DFT results

Within r2SCAN meta-GGA, the V-Fe compound V3Fe (Fm-3m, no. 225) is found to have a largest site-resolved magnetic moment of 1.73 μ_B, a μ0M of 0.16 T and a magnitude of the spin polarization at the Fermi level of 58 %.
the Zr-V-Al compound Zr2VAl3 (P63/mmc, no. 194) was studied in r2SCAN meta-GGA, where its ρ equals 4.86 g/cm3, its energy above the lowest-energy combination of other phases equals 22 meV/atom, its atomisation energy per atom equals 4.98 eV per atom and its electronic density of states at the Fermi level N(EF) equals 0.21 per eV per atom.
Within DD-r²SCANH with spin-orbit coupling, RbHgF3 (rubidium mercury fluoride) (Pnma, no. 62) is found to have a computed VBM–CBM gap of 4.72 eV.
barium hexafluoroiridate(IV) (R-3, no. 148) was studied in HSE06 hybrid DFT, where its volume equals 15.0 Å^3/atom. Measurements on it find a volume of 14.38 Å³/atom (293 K, diffraction).